First-principles data

* CdI2-type HfS2, (0001)-plane biaxial strain: +1.6%: HSE06@PBE calculated minimum direct band gap 2.827 eV
* ThOs2Si2 (I4/mmm, #139), uniaxially strained by +1.5% along [001]: DFT (r2SCAN) (remark: without LO-TO splitting) highest phonon wavenumber at q = 0 (without LO–TO splitting) 394 1/cm
* WTi2 (I4/mmm): DFT (PBEsol) V/N 16.0 Å^3/atom
* ordered Ga0.75Al0.25N (Pm, #6), -2.25% biaxial strain in (001), no Poisson relaxation: GFN1-xTB (tight binding) strain energy per atom 10.10 meV atom⁻¹, average in-plane normal stress (+ tensile, − compressive) -5.916 GPa
* ZrI5 (Cmcm, #63): DFT-LDA (remark: doubtful: it includes the strain energy of another functional's geometry) formation energy -1.04 eV per atom
* Tl3AlGa2S3Se3 (Cm, #8): r²SCAN+D3(BJ) CBM effective mass 0.13 m_0
* Mg3Hg2ZnTe6 (P3m1): DFT (PBE) harmonic average of the effective mass of holes over crystal directions 0.203 m_0
* ordered Mg0.75Zn0.25O (C2/m, #12), C2/m ordering, 46% unlike pairs: MACE-MPA-0 (machine-learned potential) formation energy -2.49 eV per atom
* Ta2NbVC3 (R3m, #160), P = 10 GPa: DFT (PBEsol) calculated band gap 0.00 eV
* BiSbIBr5, atomically thin sheet, biaxial in-plane strain ε = +2.25%: DFT-LDA (remark: doubtful) ionisation energy 7.11 eV
* BiPb2TaO6 (Fm-3m): DFT (PBEsol) CBM effective mass 0.32 m_0
* TiMoRe2 (Fm-3m), -3% biaxial strain in the (110) plane, other dimensions held: DFT (PBE) DOS within ~0.2 eV of E_F 0.394 states/eV per atom, ⟨v_F⟩ 4.106 10⁵ m/s, strain energy per atom 59.80 meV atom⁻¹, average in-plane normal stress (+ tensile, − compressive) -22.53 GPa
* EuZnSi (Immm, #71), (100)-plane biaxial strain: -1.6%: DFT (PBEsol) a-axis lattice constant 4.211 Å, cell parameter along the b axis 7.169 Å, lattice constant c 7.973 Å, density ρ 6.772 g/cm^3, mean nearest-neighbour distance 2.621 Å, minimum first-shell coordination distance d_min of Eu 3.099 Å
* double perovskite Ba2NiMoO6 (Fm-3m): vdW-DF-cx (remark: not the ground state) total magnetic moment per atom 0.20 Bohr magnetons per atom
* ordered W0.5Mo0.5Te2, atomically thin sheet, biaxial in-plane strain ε = +1%: DFT (PBEsol) conduction band minimum below the vacuum level 3.76 eV
* CaC2-type LaC2: DFT (PBE) DOS within ~0.2 eV of E_F 0.347 states/eV per atom, ⟨v_F⟩ 7.050 10⁵ m/s, Voigt–Reuss–Hill shear modulus 34.24 GPa, Young's modulus E in the Hill approximation 91.34 GPa, C11 129.4 GPa, C12 77.88 GPa
* Mg10TlGa (C2, #5): DFT (r2SCAN) DOS within ~0.4 eV of E_F 0.348 states/eV per atom
* Fe3Li3Se4 (Cm, #8), (001)-plane biaxial strain: -4.5%: SevenNet-l3i5 (machine-learned potential) (remark: doubtful: it relaxed to a cell whose proportions differ from the given one's by over 8%) V/N 19.0 Å^3/atom
* NbP (P-6m2), -2.25% biaxial strain in the (10-10) plane: WC+SOC DOS within ~0.2 eV of E_F 0.325 states/eV per atom, ⟨v_F⟩ 3.287 10⁵ m/s
* RuFe3Si4 (R3, #146), +1% biaxial strain in (0001), no Poisson relaxation: GW (G0W0 from PBE) (remark: doubtful: the step to a band edge, which was taken from another method's bands, may not hold here) calculated band gap 0.18 eV
* CoNiP2 (P4/mmm, #123): DFT (r2SCAN) DOS within ~0.2 eV of E_F 0.518 states/eV per atom, ⟨v_F⟩ 4.454 10⁵ m/s
* RuCoNi2Si8 (Cm, #8), uniaxially strained by +3% along [100]: DFT (PBEsol) DOS within ~0.4 eV of E_F 0.280 states/eV per atom, strain energy per atom 7.203 meV atom⁻¹, uniaxial tensile stress (negative in compression) 5.655 GPa
* Cd3Al2Ge3C2 (P-6m2, #187), P = 3 GPa: DFT (PBEsol) calculated band gap 0.00 eV
* Pb4SnS2Te3 (C2/m, #12): hybrid DFT (HSE06) calculated band gap 0.38 eV
* Al2Cu (P4/mmm, #123): DFT (r2SCAN) V/N 16.0 Å^3/atom [expt.: Al2Cu (I4/mcm): volume 14.96 Å³/atom (diffraction)]
* MoS2, atomically thin sheet: revPBE ionisation energy 5.85 eV
* tetragonal perovskite SrRuO3 (I4/mcm, #140), (100)-plane biaxial strain: -0.8%: DFT (PBE) lattice constant c 7.968 Å, density ρ 6.394 g/cm^3, mean nearest-neighbour distance 2.106 Å, minimum first-shell coordination distance d_min of O 1.992 Å, distance from O to its farthest first-shell neighbor 1.999 Å, relative change in the (100) interplanar spacing 0.751 % [expt.: unstrained SrRuO3 (orthorhombic, Pnma): density 6.484 g/cm³]
* BaTiTe3 (P6_3/mmc, #194), +2% biaxial strain in (0001), no Poisson relaxation: DFT (PBEsol) DOS within ~0.2 eV of E_F 0.429 states/eV per atom
* Tl2As2SnS6 (P-3), +2.4% biaxial strain in the (0001) plane: DFT (r2SCAN) CBM effective mass 0.41 m_0
* ordered In0.6Al0.4P (I-4m2, #119), (001)-plane biaxial strain: +1%: DFT (PBEsol) relative change in the (001) interplanar spacing -1.125 %
* IrNi3Si4 (Pm, #6): GFN1-xTB (tight binding) (remark: doubtful: it relaxed to a cell whose proportions differ from the given one's by over 8%) Voigt–Reuss–Hill shear modulus 41.79 GPa, Young's modulus E in the Hill approximation 111.4 GPa, isotropic Poisson ratio (VRH) 0.333, aggregate compressional wave velocity V_P 4.881 km s⁻¹, polycrystalline transverse sound velocity 2.441 km s⁻¹, Debye temperature Θ_D from the average sound velocity 336.5 K
* MnBr2 (P-3m1, #164): DFT (PBE) (remark: not the ground state) calculated band gap 1.43 eV [expt.: MnBr2 (P-3m1): band gap 4.4 eV (film, 1 layer, 1.7 K, scanning tunnelling spectroscopy)]